formula & symmetry & system & theory & result & lab value \\
\hline
rock salt ClK & Fm3̄m, #225 & - & r2SCAN & temperature of fusion (T_fus) 956.0 K; isotropic Poisson ratio (VRH) 0.269; vL (polycrystal) 4.085 km/s; aggregate shear-wave velocity VS 2.297 km/s; Debye temperature ΘD from the average sound velocity 242.0 K & melting point 776 °C (sylvite), Poisson's ratio 0.27 (sylvite, isotropic polycrystal average), longitudinal speed of sound 3.88 km/s (298 K), transverse speed of sound 2.175 km/s (295 K, Voigt-Reuss-Hill average of measured elastic constants), Debye temperature 235 K (calorimetric, limit T to 0 K) \\
NaCl-type BrRb & - & pressure: 1 GPa & r2SCAN & temperature of fusion (T_fus) 1028 K & BrRb (face-centred cubic, Fm-3m) at ambient pressure: melting point 693 °C \\
rhombohedral Sb & R-3m & at 3 GPa & PBEsol & temperature of fusion (T_fus) 759.6 K; mean Fermi velocity ⟨vF⟩ 6.937 10⁵ m/s & Sb (trigonal, R-3m) at ambient pressure: melting point 903.78 K \\